Computed values

[PBEsol] D022 HfAl3 (No. 139): minimum optical phonon frequency ω_min at the Γ point (imaginary modes negative) = 137.2 cm-1
[HSE06] RbKBr2F2 (No. 63), (100) in-plane biaxial strain of +3%: theoretical E_gap = 3.2 eV
[MACE-MPA-0+D3(BJ) (machine-learned potential)] CsZnP (P-6m2): bulk modulus K = 33 GPa
[CHGNet 0.3.0+D3(BJ) (machine-learned potential)] MoSSe (No. 8), (100) in-plane biaxial strain of +0.75%: atomic volume = 19 Å^3/atom
[r2SCAN] In2SnS (No. 122), (001) in-plane biaxial strain of +1.5% (remark: without LO-TO splitting): highest phonon wavenumber at q = 0 (without LO–TO splitting) = 219 cm-1
[r2SCAN] Cu2ZnSiS4 (Pc), +2% uniaxial strain along [100], other dimensions held: static dielectric constant κ = 9
[r2SCAN] TaNbCu3Al3 (No. 99), (001) in-plane biaxial strain of -1.5%: minimum optical phonon frequency ω_min at the Γ point (imaginary modes negative) = 113.5 cm-1
[HSE12] AgSn2 (I4/mcm): atomic volume = 24 Å^3/atom
[HSE06] CoPdAgIn (No. 47): net spin moment = 0.5 μB per atom
[LDA] Li2CdZnAs2 (R3m): shear modulus (VRH average) = 38.85 GPa, Young's modulus (Voigt–Reuss–Hill average) = 96.19 GPa, elastic constant C11 = 113.1 GPa, elastic constant C12 = 34.01 GPa, elastic constant C13 = 33.82 GPa
[LDA] CaZnSn (P63mc), at 1 GPa: electronic DOS in a window of about ±0.2 eV centered on the Fermi energy = 0.113 states/eV per atom
[LDA] MgZrIrIn (No. 216), (001) in-plane biaxial strain of -1.5%: atomic volume = 17 Å^3/atom
[PBEsol] RbPbI3 (No. 140): conduction-band effective mass = 0.17 mₑ
[PBEsol] CsRbK2Cd4As4 (C2/m), +1.2% uniaxial strain along [001]: minimum optical phonon frequency ω_min at the Γ point (imaginary modes negative) = 33.77 cm-1
[PBEsol] Mg2CoSn (No. 194), +2% strain along [11-20], no Poisson relaxation: minimum optical phonon frequency ω_min at the Γ point (imaginary modes negative) = 78.42 cm-1
[PBEsol] TiNbO4 (No. 119), -1% uniaxial deformation along [001]: net spin moment = 0.1 μB per atom
[OFR2] Ba6InGaO10 (No. 121), (001) in-plane biaxial strain of +1.5%: electronic DOS in a window of about ±0.4 eV centered on the Fermi energy = 1.121 states/eV per atom
[GW (G0W0 from PBEsol)] HgZn3S2Se2 (No. 35): theoretical E_gap = 1.6 eV
[HSE06+BSE] GaAl2N3 (P63mc): 589 nm refractive index with excitonic contributions included = 2.268 [experimental value: GaAl2N3 (alloy, P63mc): refractive index 2.211 (film, along c, prism coupling at 632.8 nm)]
[SG4] Cd7ZnS8 (No. 156): formation energy = -0.6 eV/atom
[r2SCAN] Sr3Y4O9 (R3): lattice parameter a = 5.950 Å, c-axis length = 25.24 Å, density = 4.908 g/cm³, ⟨d_NN⟩ = 2.269 Å, average distance between Sr and its 3 nearest neighbours = 2.481 Å
[HISS] TiZnNi6 (No. 65): electronic DOS in a window of about ±0.2 eV centered on the Fermi energy = 0.376 states/eV per atom
[PBEsol] MoTiSiGe3 (C2), -0.75% biaxial strain in the (010) plane: atomic volume = 15 Å^3/atom
[PET-MAD-S 1.6+D3(BJ) (machine-learned potential)] Sr2H2BrI (No. 99): bulk modulus K = 30 GPa